Computed values

| crystal | symmetry | lab value | theory | remark | highest phonon wavenumber at q = 0 (without LO–TO splitting) [cm-1] |
|---|---|---|---|---|---|
| zirconium germanate | P-421m | ZrGeO4 (I41/a): highest zone-centre phonon 802 cm⁻¹ (powder, Raman spectroscopy) | GGA-PBE | without LO-TO splitting | 765 |
| zinc selenocyanate | I-4 | - | r2SCAN meta-GGA | without LO-TO splitting | 2214 |
| SrTi(BO3)2 | R-3 | - | HSE06 hybrid DFT | without LO-TO splitting | 1250 |
| Ba3HBr5 | Amm2 | - | r2SCAN+rVV10 | without LO-TO splitting | 686 |
| CuAc2RbTeSe3 | Cmcm | - | r2SCAN meta-GGA | without LO-TO splitting | 203 |
| rutile-type silica | - | highest zone-centre phonon 966.2 cm⁻¹ (Raman) | r2SCAN meta-GGA | without LO-TO splitting | 957 |
| NbScCa2O6 | C2/m | - | r2SCAN meta-GGA | without LO-TO splitting | 812 |
| ScCN2F | Amm2 | - | HSE06 hybrid DFT | without LO-TO splitting | 2140 |
| sulvanite-type copper vanadium selenide | - | Cu3VSe4 (P-43m): highest zone-centre phonon 343.3 cm⁻¹ (nanostructure, Raman) | r2SCAN meta-GGA | without LO-TO splitting | 350 |
| lithium hexafluoroarsenate | Fm-3m | LiAsF6 (R-3): highest zone-centre phonon 712 cm⁻¹ (powder, infrared absorption) | r2SCAN+rVV10 | without LO-TO splitting | 711 |
| ZrBiSbS5 | Cm | - | r2SCAN+rVV10 | without LO-TO splitting | 324 |
| NaSnP | P63mc | - | r2SCAN meta-GGA | without LO-TO splitting | 323 |